[DFT (LDA)] LiFeNbO4 [Imma], spins ferromagnetic: calculated bandgap = 0.00 eV
[rev-vdW-DF2] SnMoS4 [P2/m, monoclinic]: lattice parameter a = 5.499 Å, b-axis lattice constant = 3.452 Å, cell parameter along the c axis = 6.528 Å, mass per unit volume = 4.599 g/cm3, mean NN distance = 2.448 Å, interaxial angle β in the conventional cell = 92.18 °
[PBE+D3(BJ)] Ga8TeSe7 [P3m1], -2.4% biaxial strain in the (0001) plane: out-of-plane strain normal to (0001) = 1.407 %
[DFT-PBEsol] magnesium metagermanate ilmenite, under 1.5 GPa pressure: lattice parameter a = 4.950 Å, cell parameter along the c axis = 13.71 Å, mass per unit volume = 4.964 g/cm3, mean NN distance = 1.898 Å, minimum first-shell distance around Ge = 1.868 Å, maximum distance from Ge to its first-shell neighbors = 1.956 Å; vs measured: MgGeO3 (ilmenite, R-3) at ambient pressure: a = 4.936, c = 13.76 Å, density = 4.97 g/cm³
[optB88-vdW] γ-titanium monoaluminide: D(E) averaged from about 0.2 eV below to about 0.2 eV above E_F = 0.893 states/eV per atom, mean carrier speed at the Fermi energy = 3.705 10⁵ m/s, G_VRH = 66.73 GPa, Hill-averaged Young's modulus = 167.5 GPa, C11 = 193.4 GPa, C12 = 66.31 GPa; vs measured: TiAl (L1_0, P4/mmm): Young's modulus = 173 GPa (298 K); TiAl (γ, P4/mmm): shear modulus = 70.1 GPa
[PBE+D3(BJ)] ordered SnS0.5Se1.5 [C2/m, monoclinic], ε_biax = -2% in the (100) plane: atomic volume = 24.3 Å³ per atom
[DFT-PBE] cubic perovskite caesium calcium chloride [Pm-3m, cubic], ε_biax = +3% in the (110) plane (remark: without LO-TO splitting): maximum zone-center phonon frequency (no LO-TO splitting) = 228 1/cm
[DFT-r2SCAN] MgZn2O3 [P63mc, hexagonal]: conduction-band effective mass = 0.26 m₀
[DFT (LDA)] Ga3TeSeS, sheet: calculated bandgap = 1.72 eV
[GW (G₀W₀@PBEsol)] bismuth tellurium chloride [P63mc, hexagonal]: calculated smallest direct gap = 1.727 eV; vs measured: band gap = 0.77 eV (an absorption edge that doping may raise slightly, at 5 K, by infrared transmission, on thin flakes)
[DFT (LDA)] TiBiAl2O6 [P4/mmm, tetragonal] (remark: doubtful: the cell is unstable against strain in DFT): C11 = 378.0 GPa, C12 = 157.1 GPa, C13 = 140.9 GPa, C33 = 375.0 GPa, C44 = -525.6 GPa
[DFT (LDA)] CsKTe [F-43m, cubic]: calculated bandgap = 1.81 eV
[TPSS] TiReFeIr [P4mm, tetragonal]: net spin moment = 0.39 μB/atom
[SevenNet-0 (machine-learned potential)] NaCuO [I4/mmm], -3.6% biaxial strain in the (001) plane: atomic volume = 14.7 Å³ per atom; vs measured: unstrained NaCuO (I4/mmm): volume = 15.27 Å³/atom (diffraction)
[DFT (LDA)] Na5NiSO2 [P4/mmm, tetragonal] (remark: doubtful: it includes the strain energy of another functional's geometry): heat of formation = -1.16 eV/atom
[DFT-PBEsol] La3RuAl2O9 [Cmmm] (remark: doubtful): maximum site-projected spin moment = 0.343 Bohr magnetons
[DFT-r2SCAN] Sc4In3GaN8 [Pm]: hole effective mass (harmonic mean over directions) = 0.548 m₀
[DFT-PBE] LuMgAlC2 [P-4m2, tetragonal]: heat of formation = 0.02 eV/atom
[HSE06@PBE] zinc-blende gallium mononitride [F-43m, cubic], uniaxial [111] strain of +2.25%, laterally clamped: calculated smallest direct gap = 2.521 eV; vs measured: unstrained GaN (zincblende, F-43m): band gap = 3.28 eV
[WC] AgInS2 [I4/mcm] (remark: doubtful: the gap is so narrow that the bands may be crossed or inverted): calculated smallest direct gap = 0.200 eV; vs measured: AgInS2 (chalcopyrite, I-42d): band gap = 1.9 eV
[DFT-r2SCAN] WReO6 [P4/mmm]: D(E) averaged from about 0.2 eV below to about 0.2 eV above E_F = 0.177 states/eV per atom
[PET-MAD-S 1.6 (machine-learned potential)] CuAlSSe [Pmm2, orthorhombic]: heat of formation = -0.86 eV/atom
[HSE06@PBE] ordered Cd0.5Zn0.5Sn0.5Ge0.5O3 [R3, rhombohedral]: calculated bandgap = 3.17 eV
[DFT-PBEsol] CoFe [P3m1]: D(E) averaged from about 0.2 eV below to about 0.2 eV above E_F = 1.362 states/eV per atom, near-E_F spin polarization = -4.21 %, maximum site-projected spin moment = 2.221 Bohr magnetons; vs measured: CoFe (CuZn type, Pm-3m): ordered moment = 3 μB (for Fe, ordered state)
[DFT-PBEsol] Mo2RhPt [Pmm2, orthorhombic], ε_biax = +1.6% in the (100) plane: lattice parameter a = 2.724 Å, b-axis lattice constant = 4.493 Å, cell parameter along the c axis = 4.858 Å, mass per unit volume = 13.69 g/cm3, mean NN distance = 2.724 Å, minimum first-shell distance around Mo = 2.724 Å
[PBE+D3(BJ)] GaVTe4 [P-6m2, hexagonal] (remark: doubtful: the cell's symmetry or starting geometry may have kept it from a lower structure): heat of formation = -0.08 eV/atom
[optB88-vdW] rodolicoite (ferric orthophosphate) (remark: not the ground state): calculated bandgap = 1.10 eV
[rev-vdW-DF2] Mn3GeO4 [Cm, monoclinic], +2% uniaxial strain parallel to [010]: D(E) averaged from about 0.2 eV below to about 0.2 eV above E_F = 0.455 states/eV per atom, near-E_F spin polarization = 2.50 %, maximum site-projected spin moment = 4.210 Bohr magnetons, strain energy = 1.522 meV atom⁻¹, σ (uniaxial, tension positive) = 2.115 GPa
[MACE-MPA-0 (machine-learned potential)] ordered Na0.75Li0.25Cl [P-43m, cubic] (remark: without LO-TO splitting): maximum zone-center phonon frequency (no LO-TO splitting) = 273 1/cm
[DFT-PBEsol] LiScS2 [R-3m], -2% biaxial strain in the (0001) plane: out-of-plane strain normal to (0001) = 1.196 %
[DFT-r2SCAN] W3VGeSi7 [Cm, monoclinic]: calculated bandgap = 0.00 eV
[MACE-MPA-0 (machine-learned potential)] TiPt3Si3Ge [Pm, monoclinic], -2% uniaxial strain parallel to [010]: strain energy = 1.368 meV atom⁻¹, σ (uniaxial, tension positive) = -1.399 GPa